Task: estimate the optB88-vdW result for As2VZr (P6_3mc, No. 186) (remark: not the ground state).
Answer: density of states within about 0.2 eV of the Fermi level 0.989 states/eV per atom, spin polarisation near the Fermi level 52.08 % and largest spin moment on one atom 1.880 μB

Experimentally, Fe3Ga (Fm-3m) has an ordered moment of 2.5 μB (for Fe).
Q: What does LDA give for D03 Fe3Ga?
A: The density of states within about 0.2 eV of the Fermi level is 0.946 states/eV per atom, the mean Fermi velocity is 2.299 10⁵ m/s, the spin polarisation near the Fermi level is -42.38 % and the largest spin moment on one atom is 2.406 μB.